First-principles data

| Crystal | Space group | System | Method | Atomic volume [Å3/atom] | experiment |
|---|---|---|---|---|---|
| delafossite ScCuO₂ | R3̄m, rhombohedral | - | DFT (PBE) | 13.1 | volume = 12.75 Å³/atom (diffraction) |
| Ga₂InAlAs₄ | P4̄m2, tetragonal | -2.25% uniaxial deformation along [110] | MACE-MPA-0 (machine-learned potential) | 24.9 | - |
| PbSnBa₂O₆ | I4/m, tetragonal | - | DFT (PBEsol) | 14.8 | - |
| SnZrPb₂O₆ | I4mm, tetragonal | - | DFT (PBE) | 14.6 | - |
| Sn | Fm3̄m, cubic | - | DFT-LDA | 26.6 | Sn (I41/amd): volume = 27.05 Å³/atom (diffraction) |
| Hf3MoC4 | Pm-3m | - | MACE-MPA-0 (machine-learned potential) | 12.0 | - |
| stishovite (SiO₂) | - | - | DFT (PBEsol) | 7.9 | volume = 7.77 Å³/atom (diffraction) |
| WSeS | P3̄m1, trigonal | +1.2% uniaxial deformation along [11̄00] | GFN1-xTB (tight binding) | 18.0 | - |
| ZrN | P6₃/mmc, hexagonal | - | DFT-LDA | 12.1 | ZrN (Fm-3m): volume = 11.99 Å³/atom (diffraction) |
| ordered Sn₀.₀₆₂₅Ge₀.₉₃₇₅ | P3m1, trigonal | - | PET-OMat-S (machine-learned potential) | 24.7 | - |
| 15R-SiC | - | (0001) in-plane biaxial strain of +2.4% | DFT (PBEsol) | 10.8 | unstrained SiC (P3m1): volume = 10.33 Å³/atom (diffraction) |
| MoHfN₂ | Imm2, orthorhombic | -1.5% uniaxial deformation along [100] | DFT (PBE) | 10.9 | - |
| AuRbC₂N₂ | R3̄, rhombohedral | (0001) in-plane biaxial strain of -0.8% | PET-OMat-S (machine-learned potential) | 27.3 | unstrained AuRbC2N2 (C2/c): volume = 22.07 Å³/atom (diffraction) |
| InCuAgPt | Pmmm, orthorhombic | - | DFT (PBE) | 16.6 | - |
| ordered Sn₀.₇₅Si₀.₂₅O₂ | R3̄, rhombohedral | - | optB88-vdW | 10.7 | - |
| ordered Ge₀.₈Si₀.₂ | I4̄m2, tetragonal | - | DFT (PBEsol) | 22.7 | - |